rhombohedral InVC₂ (R3m), under biaxial strain of +4.5% in the (112̄0) plane
functional: GGA-PBEsol
volume: 14.3 Å³/atom

orthorhombic ordered PtSi₀.₅Ge₀.₅ (Pmc2₁), uniaxial strain ∥ [100]: +1.5%
functional: GGA-PBEsol
volume: 15.6 Å³/atom

tetragonal In₂GaBAs₄ (I4̄), under biaxial strain of -2% in the (100) plane
functional: PET-OMat-S (machine-learned potential)
volume: 22.8 Å³/atom

trigonal LiNbO₃, relaxed from R3c
functional: MACE-MPA-0 (machine-learned potential)
volume: 11.2 Å³/atom
measured: volume 10.62 Å³/atom (diffraction)

cubic ordered Si₀.₅Sn₀.₅ (Pm3̄m)
functional: GGA-PBE
volume: 21.6 Å³/atom

CsCl-type MnNi
functional: GGA-PBE
remark: not the ground state
volume: 12.2 Å³/atom
measured: volume 13.23 Å³/atom (diffraction)

Ti3MoCN3 (Amm2), -1% biaxial strain in the (001) plane
functional: GFN1-xTB (tight binding)
volume: 9.3 Å³/atom

orthorhombic WVSiN (Pmm2)
functional: GGA-PBE
remark: doubtful
volume: 12.3 Å³/atom